Compound & Symmetry & Case & Theory & Remark & Result & measured \\
\hline
UIrAl & P-62m & - & r²SCAN & - & net magnetic moment 0.00 μB/atom & saturation moment per atom 0.32 μB (magnetization) \\
Pa₂InGe₂ & P4/mbm & ISPIN = 1 & r²SCAN & - & bulk modulus 106 GPa & - \\
MgVO2 & R-3m & - & constrained RPA (on PBEsol's bands without spin) & - & repulsion U in the frontier d bands by constrained RPA 4.2 eV; Hund's coupling J in the frontier d bands by constrained RPA 0.45 eV; ratio U/W of the frontier d bands by constrained RPA 1.41; ratio of the cost of moving an electron between two ions to its orbitals' spread by hopping 1.61 & - \\
Li₂MgSi & P-43m & - & HSE06 & - & calculated least direct gap 0.60 eV; density 1.73 g/cm³; energy above competing phases -23 meV/atom & - \\
CsCdP & P4/nmm & - & r2SCAN+rVV10 & - & net magnetic moment 0.00 μB/atom & - \\
Lu₂TeO₆ (lutetium tellurate) & P2/c & - & r²SCAN & - & formation energy -2.73 eV/atom & - \\
Ba₂AcNbO₆ & R-3 & - & HSE06 & - & calculated band gap 4.73 eV & - \\
LaMo₄P₁₂ & Im-3 & - & PBE & - & formation energy -0.26 eV/atom & - \\
Sc4In3Pb & Im-3m & - & r²SCAN & - & formation energy -0.44 eV/atom & - \\
Sm₃PbN & Pm-3m & - & r²SCAN & - & volume 24.1 Å³/atom & - \\
InNbMo2S6 & P-62m & - & HSE06 & - & calculated least direct gap 0.97 eV & - \\
BaBe(OH)₄ & I4₁/a & - & HSE06 & - & calculated least direct gap 6.73 eV & - \\
BaCd₂V₂O₈ & P-3 & - & HSE06 & - & calculated least direct gap 5.33 eV & - \\
Rb₃AuS₂ & R-3c & - & r2SCAN+rVV10 & - & bulk modulus 22 GPa & - \\
LiMgH₃ & R3c & - & a fit to the RPA's screening (on r2SCAN's bands) & - & inverse range of the screening 1.17 Å⁻¹ & - \\
cubic LiRhO₂ & - & - & HSE06 & - & calculated least direct gap 3.37 eV & - \\
Li₄YbAs₂ & R-3m & - & r2SCAN+rVV10 & - & shear modulus 38.9 GPa; Young's modulus 90 GPa & - \\
PbPtF₆ & R-3 & gap: HSE06 & the Bethe-Salpeter equation (on r2SCAN's bands) & - & binding energy of the lowest singlet exciton by the Bethe-Salpeter equation 2.985 eV; height of the first bright exciton above the lowest singlet 2298 meV; total oscillator strength of the first bright exciton 0.21 per nm³; best-polarised oscillator strength of the first bright exciton 0.3 per nm³; height of the lowest singlet exciton above the lowest triplet 511.4 meV & - \\
AuAsTe & Pca2₁ & - & r2SCAN+D4 & - & calculated band gap 0.61 eV & - \\
RbFeO₂ (rubidium ferrite) & I-42d & element: Fe & r2SCAN+U+V (U and V by linear response) & - & largest moment of an atom by r2SCAN+U+V 3.71 μB & - \\
La2PtI2 & P-3m1 & - & PBE & - & formation energy -1.35 eV/atom & - \\
SmPtSb & P6₃mc & - & r²SCAN & 4f moments left out & net magnetic moment 0.00 μB/atom & - \\
FrCaI₃ & P6₃/mmc & - & r2SCAN+rVV10 & - & density 4.72 g/cm³; energy above competing phases 9 meV/atom & - \\
Cu₂S (dicopper sulfide) & P4₂/mnm & - & r2SCAN+rVV10 & - & volume 14.6 Å³/atom & Cu2S (P43212): volume 15.02 Å³/atom (diffraction) \\